We ran PBEsol+D3 on zinc-blende HgS (+0.5% axial strain in the [001] direction) and found that its volume is 24.0 Å³/atom. In experiments on unstrained HgS (F-43m), the volume is 25.05 Å³/atom (diffraction).
When Al2In3As4Sb (space group Imm2, No. 44) is calculated with r2SCAN (remark: without LO-TO splitting), the highest zone-center phonon is 351 cm-1.
When AlIrHfMg (space group F-43m, No. 216) is calculated with DD-r²SCANH, the calculated smallest direct gap is 1.937 eV.
We ran r2SCAN on W2CoNi (space group Pmm2) (on the lattice of W2RuNi) and found that its mean distance to the nearest neighbour is 2.651 Å and its mean distance from the Co site to its 12 nearest neighbours is 2.697 Å.